DFT results

r²SCAN run on Bi2 Hf1 Ti5 (P4/mmm) finished: highest magnetic moment on any atom = 1.06 μ_B, magnetization = 0.00 T, absolute value of the spin polarization at E_F = 0.00 %, energy change from FM to the most stable non-FM ordering = -39 meV per magnetic atom
r²SCAN run on Ir8 O3 Sn3 Ti13 (R-3m) finished: B_0 = 194 GPa
r²SCAN run on Hf7 N10 Sc1(1-20) surface (P1) finished: surface formation energy = 1.35 J/m²
HSE06+D3 run on B2 Bi2 O7 Zn1 (P-421m) finished: volume per atom = 11.2 Å^3/atom [observed: B2 Bi2 O7 Zn1 (Pba2): volume = 12.13 Å³/atom (293 K, diffraction)]
r²SCAN run on Cu1 Mn3 Pb1 Pd5 (C2/m) finished: shear modulus μ = 49 GPa, modulus of elasticity = 130 GPa
r2SCAN+rVV10 run on LiTlBa2Mg4Cr2O8(PO4)4 (R3), (0001) surface finished: ionisation potential from a semi-local functional = 9.20 eV, semilocal electron affinity χ = E_vac − E_C = 6.31 eV
r²SCAN run on RbNaTa2O6 (P4/mmm), neutral O vacancy finished: change in net magnetic moment per vacancy = 0.00 μ_B
r²SCAN run on Mg15 S16 Zn1 (Im-3m) finished: high-frequency dielectric constant ε_∞ (r2SCAN) = 5.07